| Crystal | Symmetry | System | Method | Remark | Result | lab value |
|---|---|---|---|---|---|---|
| Sn2ZnO3 | P2_1/m, no. 11 | - | rev-vdW-DF2 | - | volume 18.0 Å³ per atom | - |
| Ga2TeSe | Ima2 | +1.5% biaxial strain in the (001) plane | GW (G0W0@HSE06) | - | computed smallest direct gap 0.722 eV | GaTe0.5Se0.5 (alloy, monoclinic, C2/m): band gap 1.8 eV (nanostructure, photoluminescence) |
| Pb6SSeTe4 | Cm, no. 8 | (100) plane strained biaxially by -2% | PBE0 | - | computed smallest direct gap 1.497 eV | - |
| Rh2O3(II)-type Fe2O3 | - | ε_biax = -2.25% in the (100) plane, all other strains zero | HSE06 | - | computed band gap 2.04 eV | unstrained Fe2O3 (hematite, R-3c): band gap 2.2 eV |
| ordered MgTe0.2Se0.8 | Immm, no. 71 | (100) plane strained biaxially by -1% | HSE06 | - | longest distance from Se to its first shell of neighbours 2.796 Å; strain normal to the (100) plane 0.574 % | - |
| ZnHgSeTe | P3m1, no. 156 | - | r²SCAN | - | density 6.777 g/cm³; mean distance to the nearest neighbour 2.588 Å; lattice constant a 4.339 Å; lattice constant c 21.31 Å; mean distance from the Zn site to its 4 nearest neighbours 2.598 Å | - |
| Mg4VO5 | I4/m, no. 87 | parallel spins | WC+U | - | magnetic moment 0.30 μB per atom | - |
| HfSnO4 | P-4m2, no. 115 | pressure: 3 GPa | HSE06 | - | computed smallest direct gap 3.577 eV | - |
| TaS2 | R-3m, no. 166 | pressure: 1 GPa | r²SCAN+D3(BJ) | - | lattice constant a 3.351 Å; lattice constant c 35.34 Å; density 7.104 g/cm³; mean distance to the nearest neighbour 2.461 Å; shortest distance from Ta to its first shell of neighbours 2.460 Å; longest distance from Ta to its first shell of neighbours 2.461 Å | TaS2 (6R, R-3m) at ambient pressure: a = 3.335, c = 35.85 Å; TaS2 (hexagonal, P63/mmc) at ambient pressure: density 6.86 g/cm³ |
| MnP-type IrSi | Pnma, no. 62 | - | r²SCAN | - | density of states within about 0.4 eV of the Fermi level 0.415 states/eV per atom | - |
| ScAl2Ga2N5 | Imm2, no. 44 | - | PBEsol | - | bulk modulus 182 GPa | - |
| C4H4O2 | P2_1, no. 4 | - | PBEsol+D3(BJ) | - | computed band gap 3.54 eV | - |
| m-ZrO2 | - | +6.75% shear deformation between [100] and [010] | PBEsol | doubtful | electron effective mass 1.55 electron masses | - |
| CaC4O4 | I41/amd | - | r²SCAN | doubtful | hole mass (harmonic mean over directions) 3.111 m_e | - |
| Al3SiCP2N | P1 | - | r²SCAN | - | energy relative to the Pm order with 62% unlike pairs 125.0 meV/atom | - |
| B-Ta2O5 | C2/c | +2% biaxial strain in the (100) plane | PBEsol | - | energy relative to the unstrained cell 7.305 meV/atom; mean in-plane stress, positive in tension 5.079 GPa | - |
| TiMnFePt | Pmmm | - | r²SCAN-L | - | magnetic moment 1.15 μB per atom | - |
| Co2PdPtNi8 | C2/m | - | HSE06 | - | computed band gap 0.00 eV | - |
| Ta2Zn2C | R-3m, no. 166 | - | r²SCAN | - | elastic constant C33 218.7 GPa; elastic constant C44 20.22 GPa; Poisson's ratio (Hill average) 0.385; longitudinal speed of sound in a polycrystal 4.072 km/s; transverse speed of sound in a polycrystal 1.760 km/s; elastic Debye temperature 242.5 K | - |
| SrCu2O2 | I4_1/amd, no. 141 | - | vdW-DF3-opt2 | - | volume 14.5 Å³ per atom | - |
| Al4GaSb5 | I-4 | - | LDA | - | computed smallest direct gap 1.286 eV | Al0.8Ga0.2Sb (alloy, F-43m): band gap 1.49 eV (300 K, cast ingot, p-type 8.6e17 to 2.8e18 cm-3, optical) |
| BeHgCdS3 | Imm2, no. 44 | - | r²SCAN | - | onset of strong absorption (10 per μm) 2.622 eV; reflectance at 589 nm 22.53 %; refractive index at 589 nm 2.794; extinction coefficient at 589 nm 0.178; refractive index at 193 nm 2.741; extinction coefficient at 193 nm 1.196 | - |
| CrAuPd6 | P4/mmm, no. 123 | - | PBEsol | not the ground state | bulk modulus 194 GPa | - |
| wurtzite InAs | - | - | PBEsol | without LO-TO splitting | highest zone-center phonon 211 cm⁻¹ | InAs (P63mc): highest zone-centre phonon 217.2 cm⁻¹ (nanostructure, 78 K, Raman scattering) |